First-principles data

| Crystal | Symmetry | Functional | Remark | Result | expt. |
|---|---|---|---|---|---|
| ReLi$_{2}$O$_{3}$ | No. 167 | DFT (r2SCAN) | - | largest site-resolved magnetic moment 1.27 Bohr magnetons; saturation magnetization 0.00 T; magnetic energy difference ΔE = E$_{other}$ − E$_{FM}$ (lowest-energy other order) -302 meV per magnetic atom | - |
| LaSi | No. 63 | DFT (r2SCAN) | the magnetic order is undecided | largest site-resolved magnetic moment 0.07 Bohr magnetons; saturation magnetization 0.03 T; absolute value of the spin polarization at E$_{F}$ 0.0 %; magnetic energy difference ΔE = E$_{other}$ − E$_{FM}$ (lowest-energy other order) 1 meV per magnetic atom | - |
| hexagonal Ag2O | P-3m1 | DFT (r2SCAN) | the magnetic order is undecided | largest site-resolved magnetic moment 0.24 Bohr magnetons; saturation magnetization 0.09 T; absolute value of the spin polarization at E$_{F}$ 44 %; magnetic energy difference ΔE = E$_{other}$ − E$_{FM}$ (lowest-energy other order) 1 meV per magnetic atom | - |
| CrLaF$_{6}$ | No. 148 | DFT-PBEsol | the magnetic order is undecided | largest site-resolved magnetic moment 2.32 Bohr magnetons; saturation magnetization 0.00 T; magnetic energy difference ΔE = E$_{other}$ − E$_{FM}$ (lowest-energy other order) 0.0 meV per magnetic atom | - |
| AlZrSc | No. 194 | DFT (r2SCAN) | - | largest site-resolved magnetic moment 0.54 Bohr magnetons; saturation magnetization 0.30 T; absolute value of the spin polarization at E$_{F}$ 13 %; magnetic energy difference ΔE = E$_{other}$ − E$_{FM}$ (lowest-energy other order) 18.6 meV per magnetic atom | - |
| VLuN$_{2}$ | No. 194 | DFT (r2SCAN) | - | largest site-resolved magnetic moment 0.48 Bohr magnetons; saturation magnetization 0.00 T; magnetic energy difference ΔE = E$_{other}$ − E$_{FM}$ (lowest-energy other order) -3 meV per magnetic atom | - |
| NiLi$_{3}$NCl | No. 187 | DFT (r2SCAN) | - | largest site-resolved magnetic moment 0.10 Bohr magnetons; saturation magnetization 0.01 T; absolute value of the spin polarization at E$_{F}$ 5 %; magnetic energy difference ΔE = E$_{other}$ − E$_{FM}$ (lowest-energy other order) 4 meV per magnetic atom | - |
| Sn$_{3}$CuS$_{8}$ | No. 164 | DFT-PBEsol | the magnetic order is undecided | largest site-resolved magnetic moment 0.22 Bohr magnetons; saturation magnetization 0.04 T; absolute value of the spin polarization at E$_{F}$ 55 %; magnetic energy difference ΔE = E$_{other}$ − E$_{FM}$ (lowest-energy other order) 0.0 meV per magnetic atom | - |
| PdMnAs | No. 216 | DFT-PBE | - | largest site-resolved magnetic moment 3.85 Bohr magnetons; saturation magnetization 0.88 T; absolute value of the spin polarization at E$_{F}$ 54 %; magnetic energy difference ΔE = E$_{other}$ − E$_{FM}$ (lowest-energy other order) 135 meV per magnetic atom | - |
| Sr3SnN | Pm-3m | r2SCAN+rVV10 | the magnetic order is undecided | largest site-resolved magnetic moment 0.21 Bohr magnetons; saturation magnetization 0.03 T; absolute value of the spin polarization at E$_{F}$ 36 %; magnetic energy difference ΔE = E$_{other}$ − E$_{FM}$ (lowest-energy other order) 4 meV per magnetic atom | - |
| TiSrGe$_{3}$ | No. 194 | DFT (r2SCAN) | the magnetic order is undecided | largest site-resolved magnetic moment 0.07 Bohr magnetons; saturation magnetization 0.01 T; absolute value of the spin polarization at E$_{F}$ 14 %; magnetic energy difference ΔE = E$_{other}$ − E$_{FM}$ (lowest-energy other order) 0.0 meV per magnetic atom | - |
| BaCrH3 | Pm-3m | r2SCAN+rVV10 | - | largest site-resolved magnetic moment 3.22 Bohr magnetons; saturation magnetization 0.79 T; absolute value of the spin polarization at E$_{F}$ 3 %; magnetic energy difference ΔE = E$_{other}$ − E$_{FM}$ (lowest-energy other order) 132 meV per magnetic atom | - |
| CrCsBr$_{3}$ | No. 15 | r2SCAN+rVV10 | - | largest site-resolved magnetic moment 3.51 Bohr magnetons; saturation magnetization 0.00 T; magnetic energy difference ΔE = E$_{other}$ − E$_{FM}$ (lowest-energy other order) -36 meV per magnetic atom | - |
| Pd$_{6}$MnSc | No. 225 | DFT-PBE | - | largest site-resolved magnetic moment 3.89 Bohr magnetons; saturation magnetization 0.38 T; absolute value of the spin polarization at E$_{F}$ 9 %; magnetic energy difference ΔE = E$_{other}$ − E$_{FM}$ (lowest-energy other order) 28 meV per magnetic atom | - |
| ilmenite-type NiMnO3 | R-3 | r2SCAN+rVV10 | - | largest site-resolved magnetic moment 2.41 Bohr magnetons; saturation magnetization 0.25 T; magnetic energy difference ΔE = E$_{other}$ − E$_{FM}$ (lowest-energy other order) -120 meV per magnetic atom | ordered moment = 2.2 μB (for Mn, neutron diffraction), saturation magnetisation = 0.126 T (ilmenite, 298 K) |
| LiCoNbS4 | P3m1 | DFT (r2SCAN) | the magnetic order is undecided | largest site-resolved magnetic moment 0.15 Bohr magnetons; saturation magnetization 0.05 T; absolute value of the spin polarization at E$_{F}$ 40 %; magnetic energy difference ΔE = E$_{other}$ − E$_{FM}$ (lowest-energy other order) 1 meV per magnetic atom | - |
| antiperovskite SnCa$_{3}$N | - | DFT (r2SCAN) | - | largest site-resolved magnetic moment 0.20 Bohr magnetons; saturation magnetization 0.04 T; absolute value of the spin polarization at E$_{F}$ 34 %; magnetic energy difference ΔE = E$_{other}$ − E$_{FM}$ (lowest-energy other order) 7 meV per magnetic atom | - |
| CsThTe4 | Cmcm | r2SCAN+rVV10 | - | largest site-resolved magnetic moment 0.12 Bohr magnetons; saturation magnetization 0.01 T; absolute value of the spin polarization at E$_{F}$ 31 %; magnetic energy difference ΔE = E$_{other}$ − E$_{FM}$ (lowest-energy other order) 5 meV per magnetic atom | - |
| Ni$_{2}$Cs$_{3}$P$_{2}$ | No. 12 | r2SCAN+rVV10 | - | largest site-resolved magnetic moment 0.27 Bohr magnetons; saturation magnetization 0.00 T; absolute value of the spin polarization at E$_{F}$ 0.0 %; magnetic energy difference ΔE = E$_{other}$ − E$_{FM}$ (lowest-energy other order) -7.1 meV per magnetic atom | - |
| MoTiBa$_{2}$O$_{6}$ | No. 225 | DFT (r2SCAN) | - | largest site-resolved magnetic moment 0.82 Bohr magnetons; saturation magnetization 0.00 T; absolute value of the spin polarization at E$_{F}$ 0.0 %; magnetic energy difference ΔE = E$_{other}$ − E$_{FM}$ (lowest-energy other order) -79.2 meV per magnetic atom | - |
| 2H-NbSe2 | P63/mmc | DFT (r2SCAN) | the magnetic order is undecided | largest site-resolved magnetic moment 0.56 Bohr magnetons; saturation magnetization 0.15 T; absolute value of the spin polarization at E$_{F}$ 64 %; magnetic energy difference ΔE = E$_{other}$ − E$_{FM}$ (lowest-energy other order) 1 meV per magnetic atom | - |
| EuNbN2 | R-3m | DFT (r2SCAN) | - | largest site-resolved magnetic moment 6.47 Bohr magnetons; saturation magnetization 0.00 T; absolute value of the spin polarization at E$_{F}$ 0.0 %; magnetic energy difference ΔE = E$_{other}$ − E$_{FM}$ (lowest-energy other order) -9 meV per magnetic atom | - |
| NiAsS | P213 | DFT (r2SCAN) | - | largest site-resolved magnetic moment 0.17 Bohr magnetons; saturation magnetization 0.05 T; absolute value of the spin polarization at E$_{F}$ 40 %; magnetic energy difference ΔE = E$_{other}$ − E$_{FM}$ (lowest-energy other order) 2 meV per magnetic atom | - |
| SnEu$_{2}$Cl$_{6}$ | No. 164 | r2SCAN+rVV10 | the magnetic order is undecided | largest site-resolved magnetic moment 6.89 Bohr magnetons; saturation magnetization 0.67 T; magnetic energy difference ΔE = E$_{other}$ − E$_{FM}$ (lowest-energy other order) 0.0 meV per magnetic atom | - |
| TcLi$_{2}$Cl$_{6}$ | No. 162 | r2SCANh | - | largest site-resolved magnetic moment 2.08 Bohr magnetons; saturation magnetization 0.00 T; magnetic energy difference ΔE = E$_{other}$ − E$_{FM}$ (lowest-energy other order) -12 meV per magnetic atom | - |
| α-FeBiO$_{3}$ | - | r2SCAN+U | - | largest site-resolved magnetic moment 3.89 Bohr magnetons; saturation magnetization 0.00 T; magnetic energy difference ΔE = E$_{other}$ − E$_{FM}$ (lowest-energy other order) -210 meV per magnetic atom | ordered moment = 3.7 μB (perovskite, for Fe, neutron diffraction); FeBiO3 (R3c): saturation magnetisation = 0.03213 T (298 K, weak ferromagnetism of thin film, fields up to 10 kOe, VSM) |
| Al$_{2}$MnTe$_{4}$ | No. 82 | r2SCAN+rVV10 | - | largest site-resolved magnetic moment 4.38 Bohr magnetons; saturation magnetization 0.00 T; magnetic energy difference ΔE = E$_{other}$ − E$_{FM}$ (lowest-energy other order) -5 meV per magnetic atom | - |
| Rh$_{2}$Li$_{3}$ | No. 139 | DFT (r2SCAN) | the magnetic order is undecided | largest site-resolved magnetic moment 0.73 Bohr magnetons; saturation magnetization 0.26 T; absolute value of the spin polarization at E$_{F}$ 53 %; magnetic energy difference ΔE = E$_{other}$ − E$_{FM}$ (lowest-energy other order) 4 meV per magnetic atom | - |
| GaFeCo$_{2}$ | No. 225 | DFT (r2SCAN) | - | largest site-resolved magnetic moment 2.95 Bohr magnetons; saturation magnetization 1.32 T; absolute value of the spin polarization at E$_{F}$ 6 % | saturation moment per atom = 1.292 μB |
| MnSrSbF | No. 129 | DFT (r2SCAN) | - | largest site-resolved magnetic moment 4.12 Bohr magnetons; saturation magnetization 0.00 T; magnetic energy difference ΔE = E$_{other}$ − E$_{FM}$ (lowest-energy other order) -347 meV per magnetic atom | - |
| Ir2Pt7B | R3m | r2SCANh | - | largest site-resolved magnetic moment 0.57 Bohr magnetons; saturation magnetization 0.31 T | - |
| Be$_{4}$PdNi$_{3}$ | No. 229 | DFT (r2SCAN) | the magnetic order is undecided | largest site-resolved magnetic moment 0.15 Bohr magnetons; saturation magnetization 0.07 T; absolute value of the spin polarization at E$_{F}$ 35 %; magnetic energy difference ΔE = E$_{other}$ − E$_{FM}$ (lowest-energy other order) 2 meV per magnetic atom | - |